Simulation summary

Crystal, Symmetry, Case, experiment, Functional, Remark, Calculated band-gap energy [eV]
Ba2CuP2, Cmc21, -, -, r2SCAN, -, 0.0
rhombohedral Y3VCo8, R3m, -, -, PBEsol, doubtful, 0.0
rhombohedral Kr, R-3m, under an applied pressure of 8 GPa, "Kr (solid, Fm-3m) at ambient pressure: band gap 11.7 eV", RS-DDH+SOC, -, 10.8
monoclinic NiSi, C2/m, -, "NiSi (Pnma): band gap 0 eV (a metal, no gap)", HSE06, -, 0.0